Calculated properties

NbW₄Mo (space group Cmm2) was studied in HISS, where its density of states within about 0.2 eV of the Fermi level equals 0.329 states/eV per atom.
P-site S (next to 1 Al and 3 In) in In₂Al₅P₃Sb₄ (space group R3m) (16.7% S substitution) was studied in r²SCAN, where its lattice constant a equals 4.264 Å, its lattice constant c equals 72.65 Å, its mean distance from the doped site to its 4 nearest neighbours equals 2.542 Å and its change in volume per atom equals 0.865 %.
Within GGA-PBEsol, a (112̄0)-oriented LaYAsSb surface (space group R3m) (d_slab = 8.6 Å) is found to have a surface energy of 1.1 J/m2.
Within r²SCAN, Cd-site Zn in BaPt₂Cd₄ (space group P4₂/mnm) (1 of 16 replaced) is found to have a substitution energy of 0.0 eV.
Within GGA-PBEsol, a neutral Ga-on-Mg antisite in Mg₂Ir₂Ga (space group P4/mbm) (supercell of 40 atoms) is found to have a density of states within about 0.4 eV of the Fermi level of 0.263 states/eV per atom.
Within r²SCAN, In2GaScO6 (space group P1) is found to have a lattice constant a of 3.273 Å, a lattice constant b of 6.673 Å, a lattice constant c of 6.302 Å, a density of 5.651 g/cm³, a mean distance to the nearest neighbour of 1.973 Å and a mean distance from Sc to its 6 nearest neighbours of 2.132 Å.
Within r²SCAN, Sb-site Ge in ordered Cs₂AuAs₀.₅Sb₀.₅ (space group Amm2) (1 of 4 replaced) is found to have a net spin moment of the cell of 1 μB and a largest spin moment on one atom of 0.223 μB.
Measurements on undoped CaSnO3 (R-3) find a band gap of 4.4 eV (powder, optical absorption). Ca-site Bi in ilmenite-type calcium stannate (1 of 8 replaced) was studied in HSE, where its calculated widest gap near the Fermi level equals 3.826 eV and its calculated gap between filled and empty levels equals 0.000 eV.